Mn3Sn in P6_3/mmc by RPBE -> largest spin moment on one atom 1.758 μB; vs expt.: ordered moment = 3 μB (for Mn, by neutron diffraction)
TaNbAsP in Imm2 by MACE-MPA-0 (machine-learned potential) -> volume 16.5 Å³/atom
FeF2 (001) in P4_2/mnm, 4.2 Å film by DFT-PBE (remark: not the ground state) -> work function 4.20 eV
AlTaO4 (110) in I4_1md, 6.9 Å film by LAK -> electron affinity 4.31 eV
o-HfO2 (100) in Pca2_1, 5.3 Å film by DFT-PBE -> ionization energy 7.27 eV
anti-ThCr2Si2-type La2BiO2 (100), 4.1 Å film by DFT (r2SCAN) -> density of states within about 0.2 eV of the Fermi level 0.410 states/eV per atom
alpha-LiAlO2 in R-3m, (11-20) surface, 5.7 Å film by HSE06@PBE -> calculated band gap 5.17 eV
GeBiSbTe4 in Pm by hybrid DFT (HSE06) (remark: doubtful: the step to a band edge, which was taken from another method's bands, may not hold here) -> calculated smallest direct gap 0.531 eV; vs expt.: GeBiSbTe4 (trigonal, R-3m): band gap = 0.2 eV
t-ZrO2 (101), 5.9 Å film by HSE06@PBE -> ionization energy 7.82 eV
TaSi4C5 in P3m1, N substituting for C (site 3 of 5), 1 in 20 by PET-OMAD-S (machine-learned potential) -> substitution energy -1.79 eV
InGaN2 (11-20) in P3m1, 10.1 Å film by DFT-PBEsol -> ionization energy 5.43 eV
ZnO, (100) film, about 11 Å thick, with Cu for the outermost Zn by DFT-PBEsol (remark: doubtful: a missing or small moment may come from starting with too little spin, or none) -> density of states within about 0.2 eV of the Fermi level 0.286 states/eV per atom
MnP-type NiSi (100) in Pnma, 10.2 Å film by DFT-PBE -> density of states within about 0.2 eV of the Fermi level 0.430 states/eV per atom
BiSb3SeSTe4, freestanding sheet by DFT-PBEsol (remark: doubtful) -> hole mass (harmonic mean over directions) 0.516 m_e
wurtzite AlSb (11-20), 10.9 Å film by MS2 (remark: doubtful: it includes the strain energy of another functional's geometry) -> surface energy 0.64 J/m2
Li2AuP in P63/mmc, (0001) surface, 15.6 Å film by DFT-PBEsol -> work function 2.02 eV
rutile (TiO2), (110) surface plane, 9.7 Å film by PET-MAD-S 1.6 (machine-learned potential) -> surface energy 0.99 J/m2; vs expt.: TiO2 (rutile, P42/mnm): mean surface energy = 2.2 J/m² (surface enthalpy)
Pr (111) in Fm-3m, 5.2 Å film by revPBE (remark: doubtful: it includes the strain energy of another functional's geometry) -> surface energy 0.67 J/m2
Mn2AlB2 MAB phase, Ni incorporated on the Mn sublattice (Ni_Mn), 1 in 10 by DFT-PBE -> substitution energy 0.66 eV
Sr2ZrTiO6 in Fm-3m by DFT (LDA) -> mean electronic relative permittivity 5.342, long-wavelength refractive index (mean over directions) 2.311, birefringence (extraordinary less ordinary index) 0.000
Hf2NbN3 (001) in Cmcm, 8.9 Å film by r2SCAN+rVV10 (remark: doubtful: it includes the strain energy of another functional's geometry) -> surface energy 1.72 J/m2
CdCu2 in I41/amd by DFT-PBEsol -> density of states within about 0.4 eV of the Fermi level 0.354 states/eV per atom
MgSnSSe in Cm by PET-OMat-S (machine-learned potential) -> volume 23.1 Å³/atom
MgZnO2 in R3m by DFT-PBEsol -> lattice constant a 3.234 Å, lattice constant c 15.71 Å, density 4.260 g/cm³, mean distance to the nearest neighbour 1.969 Å, shortest distance between two atoms 1.965 Å
1T-SnSSe, freestanding sheet, 1 layer by PBE+D3 -> cleavage energy 0.29 J/m2
Si2CGe in Pmm2, O incorporated on the C sublattice (O_C), 1 in 8 by PBEsol+D3 (remark: doubtful: it includes the strain energy of another functional's geometry) -> substitution energy -3.46 eV
HfNbC2 in P4/mmm, Ta incorporated on the Hf sublattice (Ta_Hf), 1 in 8 by DFT (r2SCAN) -> substitution energy 0.85 eV
Lu2O3, (0001)-oriented film, about 12 Å thick, with S for the outermost O by hybrid DFT (HSE06) -> calculated smallest direct gap 3.489 eV
CdZn4Te5 in Cm, neutral Zn vacancy (site 3 of 4), 30-atom cell by DFT-PBE (remark: doubtful) -> net spin moment of the cell 0.191 μB, largest spin moment on one atom 0.017 μB
MgIn (110) in P4/mmm, 13.9 Å film by DFT (LDA) -> work function 4.12 eV
Rb2CrF6 in Fm-3m by PBE+U -> largest spin moment on one atom 2.058 μB
MgCdCl4 in P2/c by PBE+D3(BJ) -> mean electron effective mass 0.47 m_e